When NaCrTe2 (space group P-3m1) is calculated with PET-OMat-S (machine-learned potential) (remark: without LO-TO splitting), the highest-frequency Γ mode without LO–TO splitting is 224 1/cm.
When SrH2F4 (space group Fddd, no. 70) (in the CaH2F4 lattice) is calculated with HSE06, the mean NN distance is 1.298 Å and the average of the 8 shortest interatomic distances from the Sr site is 2.406 Å.
When PtNiNb5Ti (space group Pmm2, no. 25) (biaxially strained by -0.75% in the (100) plane) is calculated with HSE06, the cell volume per atom is 16.2 Å3/atom.
When MnLiAs (space group P4/nmm, no. 129) ((100) in-plane biaxial strain of +1%, no out-of-plane cell relaxation) is calculated with LDA, the largest on-site spin moment is 3.562 μB. When MnLiAs (P4/nmm) is measured, the ordered moment is 3.72 μB (for Mn, at 1.6 K, by neutron diffraction, on a powder).
We ran r2SCAN on AlGa2B2As5 (space group Cm, no. 8) (biaxially strained by +0.5% in the (010) plane) and found that its hole effective mass (harmonic mean over directions) is 0.205 m₀, its E(ε) − E(0) is 0.678 meV/atom and its average in-plane normal stress (+ tensile, − compressive) is 1.133 GPa.
We ran PBEsol on Ga2Ir3Zr (space group P4/mmm, no. 123) (at 5 GPa) (remark: doubtful) and found that its single-crystal elastic constant C11 is 387.2 GPa and its single-crystal elastic constant C12 is 175.7 GPa.
We ran HSE12s on K2VCl3F (space group Immm) (spins alternating (001) planes) and found that its theoretical band gap Eg is 4.19 eV.
When Ru21B6Sn2 (space group Fm-3m) is calculated with MACE-MPA-0 (machine-learned potential), the cell volume per atom is 12.7 Å3/atom.